- tetragonal Ca$_{2}$SSe (P4/mmm, no. 123): PBE cell volume per atom 25.0 Å³/atom
- (0 1 0) monoclinic GeS$_{2}$Sn surface (Cm, no. 8), 3.9 Å thick layer: revPBE (remark: doubtful: it includes the strain energy of another functional's geometry) specific surface energy -0.07 J/m²
- Pb2CdHg3Se2Te4 (Cm): r²SCAN reciprocal of the direction-averaged inverse hole effective mass 0.565 m₀, alloy formation enthalpy from the Cm parent compounds PbCd$_{2}$SeTe$_{2}$ and PbHg$_{2}$SeTe$_{2}$ 3.352 meV atom⁻¹
- ε-NTi$_{2}$ (P4$_{2}$/mnm, no. 136): SevenNet-0 (machine-learned potential) cell volume per atom 12.4 Å³/atom [measured: volume = 12.37 Å³/atom (diffraction)]
- Zr, film with its surfaces parallel to the (0001) planes, ≈8-Å-thick layer: PBE lattice parameter a 5.044 Å, average nearest-neighbour interatomic distance 2.987 Å, thickness between the outermost atoms 5.927 Å
- rhombohedral GeSi$_{7}$ (R3, no. 146), Bi on the Ge site, 1 of 4 replaced: PBE energy of substitution 1.07 eV
- cubic HTi (Fm$\bar{3}$m, no. 225), neutral Ti vacancy, in the hydrogen-rich limit, using a cell of 54 atoms: PET-OMat-S (machine-learned potential) formation enthalpy 0.52 eV
- AlB$_{2}$, film with its surfaces parallel to the (11$\bar{2}$0) planes, ≈8 Å thick, Al → W substitution at the outermost Al sites: LDA E$_{vac}$ − E$_{F}$ 5.53 eV